- orthorhombic BiSrO2Cl (Cmcm): HSE calculated band gap 4.53 eV; vs observed: band gap = 3.5 eV (powder)
- trigonal VMnKO4 (P-3): r2SCAN+U energy of formation -2.33 eV/atom